DFT results

Calculations on SrSn2Sb2 in R-3m with DFT (r2SCAN) yield an atomic volume of 33 A^3/atom.

With DFT (PBEsol), we obtain for CuInSe2 (copper indium diselenide) in C2/m (P2/m ordered phase, 50% dissimilar pairs) an atomic volume of 20 A^3/atom. Experimentally, CuInSe2 (I-42d) has a volume of 24.29 Å³/atom (diffraction).

With PET-OMat-S (machine-learned potential), we obtain for Cu2ZnSiS4 in Pc (-1.5% uniaxial strain along [100]) an atomic volume of 18 A^3/atom. Experiment gives unstrained Cu2ZnSiS4 (Pmn21) a volume of 18.26 Å³/atom (296 K, diffraction).

With DFT (PBEsol), we obtain for ZrVW in Imma an atomic volume of 17 A^3/atom.